Simulation summary

| Compound | Space group | System | Functional | Remark | Atomic volume [Å^3/atom] | expt. |
|---|---|---|---|---|---|---|
| trigonal C5Si7 | P3m1, #156 | at 3 GPa | PBEsol | - | 11.5 | - |
| orthorhombic Ti2SiGe | Pmmm, #47 | +2.4% biaxial strain in the (100) plane | LDA | - | 14.9 | - |
| rhombohedral Co4GeSi3 | R3, #146 | at 2.5 GPa | PBE | - | 11.1 | - |
| D019 Ti3Sn | - | at 12 GPa | PBEsol | - | 16.0 | - |
| cubic HfNb3C4 | P-43m, #215 | - | PET-OMAD-S (machine-learned potential) | - | 14.2 | - |
| CeRu4P12 | Im-3 | - | LDA | - | 14.9 | - |
| orthorhombic CoNiAl2 | Pmn2_1, #31 | - | MACE-MPA-0 (machine-learned potential) | - | 12.0 | - |
| ZrTaC2 | R-3m | - | PET-OMat-S (machine-learned potential) | - | 12.0 | - |
| Ba3Fe2O6 | I4/mmm | - | PBE+U | - | 16.0 | - |
| trigonal W2SeTe3 | P-3m1, #164 | - | rev-vdW-DF2 | - | 24.2 | - |
| orthorhombic Ta3WHfC5 | Imm2, #44 | - | PBEsol | - | 11.0 | - |
| rhombohedral Mo2Ru3 | R-3m, #166 | - | SevenNet-0 (machine-learned potential) | - | 14.8 | - |
| rhombohedral MgCdSSe | R3m, #160 | - | vdW-DF | - | 27.8 | - |
| cubic Cs2AgAlH6 | Fm-3m, #225 | - | PBE | - | 15.3 | - |
| La2NiZnO6 | R-3 | -1.5% uniaxial strain along [0001] | LDA | - | 11.0 | - |
| orthorhombic BaTiInSi2 | Cmmm, #65 | - | PET-OMat-S (machine-learned potential) | - | 23.6 | - |
| SnZn4SeTe4 | R3m | - | PBEsol | - | 25.1 | - |
| tetragonal K4Cd2CS2 | P4/mmm, #123 | at 1.5 GPa | PET-OMAD-S (machine-learned potential) | - | 24.4 | - |
| rhombohedral Mg6WTeO12 | R-3, #148 | - | SevenNet-l3i5 (machine-learned potential) | - | 11.4 | - |
| hexagonal CaHgOS | P6_3mc, #186 | +0.8% biaxial strain in the (0001) plane | LDA | - | 19.1 | - |
| galaxite (MnAl2O4) | - | - | PBEsol | - | 9.8 | - |
| tetragonal Co2ZrSi2 | I4/mmm, #139 | -2% biaxial strain in the (110) plane | SevenNet-l3i5 (machine-learned potential) | - | 13.3 | - |
| monoclinic Fe7Co | P2/m, #10 | -2% uniaxial strain along [010] | MACE-MPA-0 (machine-learned potential) | - | 11.7 | - |
| GeTiO3 | R-3 | - | PET-MAD-S 1.6 (machine-learned potential) | - | 14.1 | - |
| TiRuO4 | P21/c | at 5 GPa | PBEsol | - | 9.3 | - |
| monoclinic W3Zr2Si4 | C2/m, #12 | - | PBEsol | - | 15.6 | - |
| orthorhombic LiNbO3 | Pnma, #62 | - | SevenNet-l3i5 (machine-learned potential) | - | 11.1 | LiNbO3 (R3c): volume 10.55 Å³/atom (diffraction) |
| GaN | - | -1.2% uniaxial strain along [1-100] | GFN1-xTB (tight binding) | - | 12.9 | unstrained GaN (P63mc): volume 11.52 Å³/atom (diffraction) |
| monoclinic HfPtS4 | P2/m, #10 | - | PBE+D3(BJ) | - | 19.8 | - |
| rhombohedral SnGeSSe | R3m, #160 | - | vdW-DF-cx | doubtful: it relaxed to a cell whose proportions differ from the given one's by over 8% | 23.2 | - |
| trigonal ZnSiN2 | P3m1, #156 | +2.4% biaxial strain in the (0001) plane | AM05 | - | 10.8 | - |
| tetragonal NdAlGe | I4_1md, #109 | +2.4% biaxial strain in the (001) plane | SevenNet-l3i5 (machine-learned potential) | - | 23.1 | - |